Computed values

formula, symmetry, system, experiment, method, theoretical band gap Eg [eV]
NaK2RbBr4, #10, (001) in-plane biaxial strain of -1.5%, -, HSE03, 5.1
Al3InAs2SbP, #6, using the InGa3As2SbP cell parameters, -, HSE06, 1.2
Y3Ru2In, P4/mmm, -2% biaxial strain in the (110) plane, -, BEEF-vdW, 0.0
AlPd2Y, #194, under an applied pressure of 3 GPa, -, OFR2, 0.0
RhMnTiGe, #216, (001) in-plane biaxial strain of -0.8%, -, HSE06, 1.0
NiTaSi, #216, under an applied pressure of 15 GPa, -, AM05, 0.0
LiNa3H4Te4, #1, -, -, LDA, 2.2
wurtzite silicon carbide, -, [11-20] axis strained uniaxially by +1%, unstrained SiC (P63mc): band gap = 3.33 eV (optical), r²SCAN, 2.7
CaTi2N3, Immm, -, -, HSE06, 0.0
In6NP4As, R3, -, -, PBEsol, 0.0
SnHfS4, #156, [1-100] axis strained uniaxially by +1.5%, -, r2SCAN+D3(BJ), 1.4
AlIn3P2Sb2, #35, using the In3AlP2As2 cell parameters, -, GW (G₀W₀@HSE06), 1.1
AgCu2Pd3, #164, -, -, HSE06, 0.0
IrCrTa2, #123, under an applied pressure of 16 GPa, -, r²SCAN, 0.0
PbAt2, #186, [11-20] axis strained uniaxially by -1.2%, -, CAM-B3LYP, 4.5
BiAlZn2O6, #146, -, -, HSE06, 2.7